{"compound": "Ti2SeTe3", "space_group": "P3m1, trigonal", "method": "rev-vdW-DF2", "elastic stiffness coefficient c33 [GPa]": 35.43, "elastic stiffness coefficient c44 [GPa]": 5.61, "VRH Poisson's ratio": 0.324}
{"compound": "Nb4Zn3Al6Si3", "space_group": "Pmm2, orthorhombic", "system": "(010) plane strained biaxially by -1%", "method": "MACE-MPA-0 (machine-learned potential)", "V/N [A^3/atom]": 14.8}
{"compound": "scandium orthotantalate", "space_group": "Cmmm, orthorhombic", "method": "PBE", "length of lattice vector a [angstrom]": 6.720, "lattice constant b [angstrom]": 6.940, "unit-cell edge length c [angstrom]": 3.137, "density ρ [g/cc]": 6.580, "mean distance to the closest neighbouring atom [angstrom]": 2.013, "smallest first-neighbour distance of oxygen [angstrom]": 1.974}
{"compound": "Ag4BN2Cl", "space_group": "P4/mmm, tetragonal", "method": "PBEsol", "enthalpy of formation [eV atom⁻¹]": 0.22}
{"compound": "HfZrO4", "space_group": "P-4m2", "system": "+1.5% biaxial strain in the (001) plane", "method": "PBEsol", "V/N [A^3/atom]": 11.3}
{"compound": "ferroelectric orthorhombic zirconium oxide", "method": "RPBE", "remark": "without LO-TO splitting", "highest optical phonon frequency at Γ [cm-1]": 689, "expt.": "ZrO2 (monoclinic, P21/c): highest zone-centre phonon 757 cm⁻¹ (highest Raman-active mode, Raman spectroscopy)"}
{"compound": "BiVC2", "space_group": "R3m, rhombohedral", "method": "r²SCAN+rVV10", "harmonic mean of the directional hole effective masses [m_e]": 0.564}
{"compound": "Zr2TiPdSi4", "space_group": "Pm, monoclinic", "system": "(010) plane strained biaxially by -2.4%", "method": "r2SCAN", "DOS within ~0.2 eV of E_F [states/eV per atom]": 0.421, "E_strained − E_unstrained [meV per atom]": 11.28, "average in-plane stress (tensile positive) [GPa]": -4.768}
{"compound": "Bi2CdS4", "space_group": "I-42d, tetragonal", "method": "PET-OMAD-S (machine-learned potential)", "elastic stiffness coefficient c44 [GPa]": 18.16, "VRH Poisson's ratio": 0.324, "aggregate compressional wave velocity V_P [km/s]": 3.543, "shear sound speed (polycrystalline) [km/s]": 1.810, "θ_D from the mean sound velocity [K]": 204.5}
{"compound": "germanium(II) fluoride", "space_group": "P42/mnm, tetragonal", "method": "rev-vdW-DF2", "density ρ [g/cc]": 3.865, "mean distance to the closest neighbouring atom [angstrom]": 2.217, "length of lattice vector a [angstrom]": 5.170, "unit-cell edge length c [angstrom]": 3.556, "closest interatomic contact involving germanium [angstrom]": 2.217, "expt.": "GeF2 (orthorhombic, P212121): density 3.64 g/cm³ (298 K)"}
{"compound": "Ti2Si3C5", "space_group": "R3m, rhombohedral", "method": "SevenNet-l3i5+D3(BJ) (machine-learned potential)", "remark": "without LO-TO splitting", "highest optical phonon frequency at Γ [cm-1]": 894}
{"compound": "LaYSc2O6", "space_group": "Cm, monoclinic", "method": "r2SCAN", "harmonic mean of the directional hole effective masses [m_e]": 2.263}
{"compound": "rutile GeO2", "space_group": "P42/mnm", "method": "PBE", "theoretical smallest valence-to-conduction band gap at the same k-point [eV]": 1.618, "expt.": "band gap 4.68 eV (rutile, 10 K, optical absorption)"}
{"compound": "SrCaGaTaO6", "space_group": "I-4, tetragonal", "method": "r2SCAN", "V/N [A^3/atom]": 12.0}
{"compound": "Sr2TiRuO6", "space_group": "P4/mmm, tetragonal", "method": "revTPSS", "remark": "doubtful", "magnetization M [μB per atom]": 0.07}
{"compound": "spinel cadmium dichromium tetraoxide", "space_group": "Fd-3m, cubic", "system": "moments aligned ferromagnetically", "method": "r2SCAN", "V/N [A^3/atom]": 11.5, "expt.": "CdCr2O4 (Fd-3m): volume 11.34 Å³/atom (diffraction)"}